Computed values

Calculations on ScBi2FeO6 [No. 12] with PET-OMat-S (machine-learned potential) (remark: without LO-TO splitting) yield a highest phonon wavenumber at q = 0 (without LO–TO splitting) of 686 cm⁻¹.
Calculations on HfSnO4 [No. 65] with GGA-PBEsol (remark: without LO-TO splitting) yield a highest phonon wavenumber at q = 0 (without LO–TO splitting) of 762 cm⁻¹.
With SevenNet-l3i5 (machine-learned potential), we obtain for PbZn3Se2Te2 [No. 6] (remark: without LO-TO splitting) a highest phonon wavenumber at q = 0 (without LO–TO splitting) of 196 cm⁻¹.
Calculations on a free-standing 2D crystal of platinum disulfide with MS2 (remark: without LO-TO splitting) yield a highest phonon wavenumber at q = 0 (without LO–TO splitting) of 339 cm⁻¹.
Calculations on HgTe [F-43m] (at 2 GPa) with PET-OMat-S (machine-learned potential) (remark: without LO-TO splitting) yield a highest phonon wavenumber at q = 0 (without LO–TO splitting) of 114 cm⁻¹. In the lab, HgTe (zinc blende, F-43m) shows a highest zone-centre phonon of 116 cm⁻¹ (film, 1.5 K, resonant Raman scattering).
Calculations on 4H-germanium (applied [1-100]–[0001] shear of +2.25%) with Tersoff (force field) (remark: without LO-TO splitting) yield a highest phonon wavenumber at q = 0 (without LO–TO splitting) of 335 cm⁻¹. Measurements on unstrained Ge (diamond type, Fd-3m) find a highest zone-centre phonon of 301 cm⁻¹ (Raman scattering).
Calculations on NaAu2N [P4/mmm] with GGA-PBEsol (remark: without LO-TO splitting) yield a highest phonon wavenumber at q = 0 (without LO–TO splitting) of 507 cm⁻¹.
With PET-OMat-S (machine-learned potential), we obtain for a sheet of InTe (-1% biaxial strain in its plane) (remark: without LO-TO splitting) a highest phonon wavenumber at q = 0 (without LO–TO splitting) of 196 cm⁻¹.
With SevenNet-l3i5 (machine-learned potential), we obtain for HfGe2SiO8 [No. 10] (remark: without LO-TO splitting) a highest phonon wavenumber at q = 0 (without LO–TO splitting) of 841 cm⁻¹.
With MACE-MPA-0 (machine-learned potential), we obtain for Sc2Hf3C4P [No. 160] (remark: without LO-TO splitting) a highest phonon wavenumber at q = 0 (without LO–TO splitting) of 624 cm⁻¹.
Calculations on Rh2NiCu2 [No. 71] with SevenNet-0 (machine-learned potential) (remark: without LO-TO splitting) yield a highest phonon wavenumber at q = 0 (without LO–TO splitting) of 228 cm⁻¹.
Calculations on GaAlP2 [No. 156] with DFT-LDA (remark: without LO-TO splitting) yield a highest phonon wavenumber at q = 0 (without LO–TO splitting) of 443 cm⁻¹.